Simulation summary

## triclinic LiMoS2 (100) surface (space group P-1)
r2SCAN+rVV10 results
surface energy per unit area: 0.71 J m-2

## Y2CuGe4O12 (space group P-1)
r2SCAN+U results
B0: 102 GPa

## cubic BaSrMgWO6 (space group F-43m)
r2SCAN+U results
magnetization M: 0.00 Bohr magnetons per atom

## cubic LiBe4Al (space group F-43m)
r2SCAN results
B0: 98 GPa

## monoclinic magnesium chromate (space group C2/m)
HSE06 results
calculated minimum vertical gap between the valence and conduction bands: 3.78 eV

## hexagonal Mn6Si2B (21-30) surface (space group P-62m)
r2SCAN results
surface energy per unit area: 2.07 J m-2

## La3Mn2Sb3O14 (space group R-3m)
HSE06 results
magnetization M: 0.00 Bohr magnetons per atom

## monoclinic LiSrB3S6 (space group Cc)
HSE06 results
calculated minimum vertical gap between the valence and conduction bands: 3.95 eV

## orthorhombic Cs2TiS3 (001) surface (space group Cmcm)
r2SCAN results
surface energy per unit area: 0.22 J m-2

## Na3OCl (space group Pm-3m)
the RPA on the volume (on PBEsol's orbitals) results
equilibrium volume V0 within the random phase approximation (RPA): 17.93 Å^3/atom
lab value: volume 18.18 Å³/atom (diffraction)

## tetragonal Li3RhAl4 (space group I4/mmm)
r2SCAN results
lowest intraband plasma frequency over all polarization directions: 3.98 eV
maximum plasma frequency over all directions: 5.71 eV
unscreened plasma frequency along a: 5.71 eV
b-axis plasma frequency: 5.71 eV
ħω_p,c: 3.98 eV
root mean square Fermi velocity: 7.65 10⁵ m/s

## orthorhombic Nd2Ti3O8I2 (space group Pbcn)
r2SCAN+rVV10 results
remark: 4f moments left out
magnetization M: 0.00 Bohr magnetons per atom

## orthorhombic Zr3Zn11 (121) surface (space group Immm)
r2SCAN results
surface energy per unit area: 1.57 J m-2

## tetragonal MnSn4 (space group I4/mmm)
r2SCAN+rVV10 results
atomic volume: 25.1 Å^3/atom

## cubic MgCo (space group Fd-3m)
r2SCAN results
highest magnetic moment on any atom: 1.99 Bohr magnetons
saturation magnetization: 0.61 T
spin polarization ratio at the Fermi energy (absolute value): 51 %
energy advantage of parallel spin alignment over the best alternative arrangement: 74 meV per magnetic atom

## orthorhombic Ho2PdO4 (space group Cmce)
r2SCAN+rVV10 results
ρ: 9.25 g/cm^3
E_compound − E_competing phases: 8 meV/atom

## Mg2C (space group Fm-3m)
r2SCAN results
magnetization M: 0.00 Bohr magnetons per atom

## orthorhombic Ti3SnO (space group Cmcm)
r2SCAN results
atomic volume: 14.8 Å^3/atom

## trigonal La3Ga5ZrO14 (space group P321)
r2SCAN results
magnetization M: 0.00 Bohr magnetons per atom

## rhombohedral MgMoN2 (space group R-3m)
r2SCAN results
magnetization M: 0.00 Bohr magnetons per atom

## orthorhombic Ag2GeSeS2 (space group Cmc2_1)
HSE06 results
calculated minimum vertical gap between the valence and conduction bands: 1.48 eV
calculated E_gap with SO coupling: 1.47 eV

## hexagonal Hf6RuGa2 (21-30) surface (space group P-62m)
r2SCAN results
surface energy per unit area: 1.98 J m-2

## B1 magnesium telluride
diffusion Monte Carlo on cohesion (with LDA's fixed nodes) results
DMC cohesive energy: 3.00 eV per atom
lab value: MgTe (phase not stated): cohesive energy 571 kJ/mol (heats of formation)

## chalcopyrite ZGP (102) surface
r2SCAN+rVV10 results
surface energy per unit area: 1.08 J m-2